| Formula | Space group | Case | Functional | Remark | Result | lab value |
|---|---|---|---|---|---|---|
| erniggliite (Tl2As2SnS6) | - | +1.5% uniaxial strain parallel to [0001] | GGA-PBE | - | hole conductivity effective mass (directional harmonic mean) 1.310 m₀; total energy per atom referenced to zero strain 0.264 meV/atom; axial stress under uniaxial loading (tensile positive) 0.256 GPa | - |
| ordered CdSe0.25Te0.75 | Pmm2 | -4.5% (100) biaxial strain | GGA-PBEsol | - | hole conductivity effective mass (directional harmonic mean) 0.147 m₀; total energy per atom referenced to zero strain 28.59 meV/atom; average in-plane stress (tensile positive) -2.945 GPa | - |
| Y2ZnO4 | R3m | - | GGA-PBE | - | hole conductivity effective mass (directional harmonic mean) 2.507 m₀ | - |
| InGaO3 | C2/m | - | WC | doubtful | hole conductivity effective mass (directional harmonic mean) 0.599 m₀ | - |
| ordered Sn0.5Ge0.5HfO3 | - | ultrathin sheet | r²SCAN | - | hole conductivity effective mass (directional harmonic mean) 1.487 m₀ | - |
| ordered Hf0.5Zr0.5O2 | Pmmn | - | GGA-PBEsol | doubtful | hole conductivity effective mass (directional harmonic mean) 1.721 m₀ | - |
| rock-salt KCl | Fm-3m | - | WC | - | hole conductivity effective mass (directional harmonic mean) 1.625 m₀ | - |
| ordered Mg0.125Cd0.375Zn0.5O | P3m1 | +2% biaxial strain parallel to (0001), zero out-of-plane strain | GGA-PBEsol | - | hole conductivity effective mass (directional harmonic mean) 0.261 m₀; total energy per atom referenced to zero strain 7.798 meV/atom; average in-plane stress (tensile positive) 4.768 GPa | - |
| Ge7Si3 | R3m | at 1 GPa | GGA-PBE | - | hole conductivity effective mass (directional harmonic mean) 0.081 m₀ | - |
| alpha-GeS | - | +1% (100) biaxial strain | rev-vdW-DF2 | - | hole conductivity effective mass (directional harmonic mean) 0.502 m₀; total energy per atom referenced to zero strain 1.104 meV/atom; average in-plane stress (tensile positive) 0.986 GPa | unstrained GeS (orthorhombic layered, Pnma): hole mass = 2.44 m_e (along c, 77 K, ARPES) |
| Zn2SSe | P3m1 | +1% biaxial strain in the (0001) plane | mBJ | - | hole conductivity effective mass (directional harmonic mean) 0.627 m₀ | - |
| In5AlN6 | P31m | - | GGA-PBEsol | doubtful: the gap is so narrow that the bands may be inverted | hole conductivity effective mass (directional harmonic mean) 0.127 m₀ | - |
| SiPCl | P1 | -1.6% uniaxial strain parallel to [001] | PBE+D3(BJ) | doubtful: it relaxed to a cell whose proportions differ from the given one's by over 8% | hole conductivity effective mass (directional harmonic mean) 0.354 m₀; total energy per atom referenced to zero strain 2.151 meV/atom; axial stress under uniaxial loading (tensile positive) -1.612 GPa | - |
| orthorhombic MgGeN2 | Pna2_1 | -1% (001) biaxial strain | DFT-LDA | - | hole conductivity effective mass (directional harmonic mean) 0.629 m₀; total energy per atom referenced to zero strain 2.728 meV/atom; average in-plane stress (tensile positive) -3.647 GPa | - |
| Cd2HgS3 | P3m1 | +2% biaxial strain in the (0001) plane | GGA-PBE | doubtful: the gap is so narrow that the bands may be inverted | hole conductivity effective mass (directional harmonic mean) 0.138 m₀ | - |
| Mg2Br3I | P3m1 | - | PBE+D3 | - | hole conductivity effective mass (directional harmonic mean) 0.582 m₀ | - |
| SrTiO3 | P4mm | - | GGA-PBEsol | doubtful | hole conductivity effective mass (directional harmonic mean) 1.152 m₀ | - |
| YGaAl2N4 | C2/m | -1% uniaxial strain parallel to [100] | LAK | doubtful: it relaxed to a cell whose proportions differ from the given one's by over 8% | hole conductivity effective mass (directional harmonic mean) 0.491 m₀; total energy per atom referenced to zero strain 1.288 meV/atom; axial stress under uniaxial loading (tensile positive) -3.615 GPa | - |
| ScNbO4 | Cmmm | in the YNbO4 lattice | mBJ | - | hole conductivity effective mass (directional harmonic mean) 2.834 m₀ | - |
| GeSn2S3Se3 | - | sheet | GGA-PBEsol | - | hole conductivity effective mass (directional harmonic mean) 0.331 m₀ | - |
| SnSSe | Cm | - | DFT-LDA | - | hole conductivity effective mass (directional harmonic mean) 0.425 m₀ | - |
| Hf2Zr2SnO10 | R-3m | - | GGA-PBEsol | - | hole conductivity effective mass (directional harmonic mean) 0.857 m₀ | - |
| Ge2Si | Imm2 | - | r²SCAN | - | hole conductivity effective mass (directional harmonic mean) 0.129 m₀ | - |
| ordered BaZr0.5Ti0.5O3 | P4/mmm | at 2 gigapascals | rev-vdW-DF2 | doubtful | hole conductivity effective mass (directional harmonic mean) 1.175 m₀ | - |